First-principles data

In experiments on LaSe (Fm-3m), the volume is 27.60 Å³/atom (diffraction). NaCl-type LaSe was studied in r²SCAN+rVV10, where its volume equals 28.1 Å³/atom.

A chemically disordered alloy of Mo<sub>3</sub>Ge<sub>0.5</sub>Ga<sub>0.5</sub> [Pm-3n] was studied in DFT-r2SCAN, where its volume equals 15.0 Å³/atom.

In the lab, SrBiS2F (P4/nmm) shows a volume of 22.98 Å³/atom (300 K, diffraction). SrBiS<sub>2</sub>F [P4/nmm] was studied in r²SCAN+rVV10, where its volume equals 22.6 Å³/atom.

A chemically disordered alloy of V<sub>1.5</sub>Mn<sub>0.5</sub>O<sub>5</sub> [Pmmn] was studied in r²SCAN+rVV10, where its volume equals 12.3 Å³/atom.

When ZnS (P63mc) is measured, the volume is 19.78 Å³/atom (16-layer polytype, diffraction). ZnS [P6<sub>3</sub>mc] was studied in DFT-r2SCAN, where its volume equals 19.6 Å³/atom.

Measurements on NiTi3S6 (R-3) find a volume of 16.95 Å³/atom (diffraction). Within DFT-r2SCAN, NiTi<sub>3</sub>S<sub>6</sub> [R-3] is found to have a volume of 17.2 Å³/atom.

Ir<sub>2</sub>CuAl<sub>4</sub> [R-3m] was studied in DFT-r2SCAN, where its volume equals 14.6 Å³/atom.

Within r²SCAN+rVV10, MgCdZn2Se4 [I-42m] is found to have a volume of 24.7 Å³/atom.

Within DFT-r2SCAN, a chemically disordered alloy of Al<sub>0.923</sub>B<sub>0.077</sub>P [F-43m] is found to have a volume of 19.8 Å³/atom.

Within r²SCAN+rVV10, a random alloy of Ca1.5Sr0.5N [R-3m] is found to have a volume of 25.1 Å³/atom.

Within r²SCAN+rVV10, Ag<sub>2</sub>VF<sub>8</sub> [C2/m] is found to have a volume of 13.2 Å³/atom.

Within r²SCAN+rVV10, Cu2RhCl6 [No. 2] is found to have a volume of 20.7 Å³/atom.

Within r²SCAN+U, MgNi<sub>2</sub>O<sub>3</sub>(O<sub>2</sub>) [Cmcm] is found to have a volume of 13.2 Å³/atom.

A chemically disordered alloy of MoSe<sub>1.5</sub>Te<sub>0.5</sub> [P6<sub>3</sub>/mmc] was studied in r²SCAN+rVV10, where its volume equals 22.1 Å³/atom.

Within r²SCAN+rVV10, Ba6IrO2 [C2/c] is found to have a volume of 42.6 Å³/atom.

A random alloy of CuBS1.781Se0.219 [I-42d] was studied in DFT-r2SCAN, where its volume equals 14.3 Å³/atom.

Ta<sub>2</sub>NiS<sub>6</sub> [C2/m] was studied in r²SCAN+rVV10, where its volume equals 19.0 Å³/atom.

Within DFT-r2SCAN, a chemically disordered alloy of Ge<sub>0.119</sub>Ti<sub>0.881</sub>O<sub>2</sub> [P4<sub>2</sub>/mnm] is found to have a volume of 10.3 Å³/atom.

Pb<sub>2</sub>CdO<sub>2</sub>I<sub>2</sub> [C2/m] was studied in r²SCAN+rVV10, where its volume equals 25.4 Å³/atom.

Within DFT-r2SCAN, a chemically disordered alloy of Mn<sub>0.75</sub>Sc<sub>0.25</sub>CoSi [Pnma] is found to have a volume of 12.7 Å³/atom.

Within DFT-r2SCAN, a chemically disordered alloy of Zr<sub>0.25</sub>Th<sub>0.75</sub>Ge<sub>2</sub> [Cmcm] is found to have a volume of 22.4 Å³/atom.

Zn8Se7S [F-43m] was studied in DFT-r2SCAN, where its volume equals 22.3 Å³/atom.

Within r²SCAN+rVV10, a chemically disordered alloy of V<sub>1.875</sub>Ru<sub>0.125</sub>O<sub>5</sub> [Pmmn] is found to have a volume of 12.3 Å³/atom.

EuCuOSe [P4/nmm] was studied in DFT-r2SCAN, where its volume equals 17.6 Å³/atom.

Within DFT-r2SCAN, SmAgAs<sub>2</sub> [P4/nmm] is found to have a volume of 21.1 Å³/atom.

CmOAt [P4/nmm] was studied in r²SCAN+rVV10, where its volume equals 25.9 Å³/atom.

GeNb3O6 [P63/mcm] was studied in DFT-r2SCAN, where its volume equals 13.3 Å³/atom.

PdInBi [Cmcm] was studied in r²SCAN+rVV10, where its volume equals 23.2 Å³/atom.

Within DFT-r2SCAN, a random alloy of MoTaB [I4/mcm] (remark: The cell didn't keep the structure that is given, since the atoms of one kind of site moved 0.22 Å together, so its values are those of a distorted form) is found to have a volume of 12.8 Å³/atom.

Ca<sub>2</sub>CoSi [Fmm2] was studied in r²SCAN+rVV10, where its volume equals 25.8 Å³/atom.

As measured, LaTaO4 (P21/c) has a volume of 13.58 Å³/atom (diffraction). monoclinic LaTaO<sub>4</sub> was studied in DFT-r2SCAN, where its volume equals 13.7 Å³/atom.

A chemically disordered alloy of Ba<sub>2</sub>V<sub>1.5</sub>As<sub>0.5</sub>O<sub>7</sub> [P-1] was studied in DFT-r2SCAN, where its volume equals 16.5 Å³/atom.